First-principles data

Q: What does PET-OMat-S (machine-learned potential) give for K2NaLiS2 [No. 115]?
A: The C44 is 12.71 GPa, the Hill-averaged Poisson ratio is 0.270, the polycrystalline longitudinal sound velocity is 4.717 km s⁻¹, the polycrystalline shear wave velocity is 2.648 km s⁻¹ and the elastic Debye temperature θ_D is 302.2 K.

Q: What does HSEsol+SOC give for La2PdZnAs2O2 [No. 115]?
A: The average DOS within approximately ±0.2 eV of the Fermi level is 0.323 states/eV per atom.

Q: What does TASK give for CsGeSe3 [P-1] (remark: doubtful)?
A: The harmonic mean of the directional hole effective masses is 1.905 m0.

As measured, SnO2 (P42/mnm) has a band gap of 3.5 eV (approximate).
Q: What does DFT-HSE06 give for anatase-type SnO2 [No. 141]?
A: The theoretical bandgap is 3.47 eV.

Q: What does HSE12 give for Co2Si2Ge [P-3m1] (on the lattice of Co2Ga2Ge)?
A: The average DOS within approximately ±0.2 eV of the Fermi level is 0.238 states/eV per atom.

Task: estimate the EV93 result for GeInSbSe [No. 156].
Answer: harmonic mean of the directional hole effective masses 0.235 m0

Measurements on Li3N (P6/mmm) find a volume of 11.36 Å³/atom (diffraction).
Q: What does BEEF-vdW give for Li3N [Pm-3m]?
A: The mean atomic volume is 14.5 Å³/atom.

Q: What does DFT-PBEsol give for TaNi2In [No. 225]?
A: The bulk modulus is 196 GPa.

In experiments on unstrained PtMn (P4/mmm), the volume is 14.66 Å³/atom (diffraction).
Task: estimate the PET-OMat-S (machine-learned potential) result for L10 PtMn ((110) in-plane biaxial strain of +1.5%).
Answer: mean atomic volume 15.2 Å³/atom

Task: estimate the r²SCAN+D3(BJ) result for TiSnPtS6 [No. 146] ((0001) in-plane biaxial strain of -2.4%).
Answer: mean atomic volume 20.3 Å³/atom

Q: What does DFT (LDA) give for AlPOTeSe2 [No. 1] (remark: doubtful: it includes the strain energy of another functional's geometry)?
A: The E_form is -0.79 eV per atom.

Task: estimate the TM result for InAuZrCl6 [No. 156].
Answer: theoretical bandgap 1.69 eV